Simulation summary

Within GW (G0W0@PBE), In3P2As [P3m1] is found to have a theoretical smallest direct gap of 0.671 eV.
Within HSE06@PBE, AlInO3 [R32] is found to have a theoretical smallest direct gap of 4.198 eV.
HfSSe [P2/m] (-0.5% strain applied along the [001] axis) was studied in GLLB-SC, where its theoretical smallest direct gap equals 1.359 eV.
cubic barium zirconate ((110) plane strained biaxially by +2.4%, remaining dimensions unchanged) was studied in PBEsol, where its theoretical smallest direct gap equals 3.110 eV. In experiments on unstrained BaZrO3 (cubic perovskite, Pm-3m), the smallest direct gap is 4.86 eV (UV-visible transmittance).
CdHgS2 [P-4m2] (-2% uniaxial strain along [110]) was studied in PBE0@PBE, where its theoretical smallest direct gap equals 1.820 eV.
TiZnCdSe4 [I-4] (-3% isotropic strain within the (001) plane) was studied in revPBE, where its theoretical smallest direct gap equals 1.146 eV.
Within PBE+D3(BJ), SnCdCa2Cl8 [P4mm] (pressurized to 4.5 GPa) is found to have a theoretical smallest direct gap of 2.127 eV.
Within LDA, KH2PO3Te [Cm] is found to have a theoretical smallest direct gap of 3.174 eV.
Within PBEsol, antifluorite sodium selenide (+1% strain applied along the [001] axis) is found to have a theoretical smallest direct gap of 1.985 eV.
Within HSE06+D3(BJ)-ATM, TaLaP2Cl2 [R-3m] is found to have a theoretical smallest direct gap of 0.323 eV.
Sn3SiGe2O12 [P2] was studied in PBE, where its theoretical smallest direct gap equals 2.336 eV.
moschelite (mercurous iodide) [I4/mmm] was studied in HSE06@PBE, where its theoretical smallest direct gap equals 2.577 eV.